DFT results

formula & symmetry & method & result & measured \\
\hline
C11H9CuIN3O & P-1 & r2SCAN+rVV10 & volume 12 Å³ per atom & - \\
PaO2Cl & Cmcm & HSE & calculated least direct gap 4.41 eV; calculated band gap with spin-orbit coupling 3.91 eV; calculated least direct gap with spin-orbit coupling 4.09 eV & - \\
C16H4N2S2F6 & P-1 & r2SCAN+rVV10 & mean Bader basin volume (C) 8.8 Å³; mean Bader basin volume (H) 5.7 Å³; mean Bader basin volume (N) 17.3 Å³; mean Bader basin volume (S) 24.9 Å³; mean Bader basin volume (F) 15.1 Å³ & - \\
La3Pt2Sn4 & C2/m & r²SCAN & permittivity at 633 nm (ε1) 3.8; permittivity at 633 nm (ε2) 16 & - \\
SrLa2Au3 & Cmmm & r²SCAN & elastic constant (C44) 18.7 GPa; elastic constant (C55) 21.8 GPa; elastic constant (C66) 23.6 GPa & - \\
Cr2SeS3 & P3m1 & r2SCAN+rVV10 & distance to the next valence band of its spin 0.00 eV & - \\
niobium iron antimonide half-Heusler & - & r2SCAN+SOC & r2SCAN gap with the coupling 0.74 eV & band gap = 0.51 eV (at an unstated temperature, from high-temperature transport measurements) \\
MgNi(TeO3)2 & C2/c & HSE & calculated least direct gap 3.90 eV; calculated band gap with spin-orbit coupling 3.79 eV & - \\
ZrTeSe2 & P2_1/m & r2SCAN+rVV10 & colour CIELAB (L*) 69; colour CIELAB (a*) 2; colour CIELAB (b*) 2; colour CIELAB (C*) 3 & - \\
Y6RuTe2 & P-62m & r2SCAN+rVV10 & nearest neighbours (Y–Ru) 2.83 Å; nearest neighbours (Y–Te) 3.23 Å & - \\
RbPb2PuBr8 & P2/m & r2SCAN+U & volume 39 Å³ per atom & - \\
TlMgVBr6 & C2 & HSE & calculated band gap 2.0 eV & - \\
Eu3InO & Pm-3m & r2SCAN+rVV10 & magnetic moment 4.3 μB per atom & - \\
GdH3 & P63/mmc & r2SCAN shifted to the HSE06 gap & refractive index at 589 nm (across c) 3.01; refractive index at 589 nm (along c) 3.05 & - \\
Pd6AuAl & P4/mmm & r²SCAN & electrons per atom (filled shells, Pd 4d) 9.3; band centre from the Fermi level (filled shells, Pd 4d) -2.59 eV; electrons per atom (filled shells, Au 5d) 9.7; band centre from the Fermi level (filled shells, Au 5d) -4.18 eV; electrons per atom (filled shells, Al 3p) 2.0; band centre from the Fermi level (filled shells, Al 3p) -3.90 eV & - \\
HfTiIr2 & P4/mmm & r²SCAN & calculated band gap with spin-orbit coupling 0.00 eV & - \\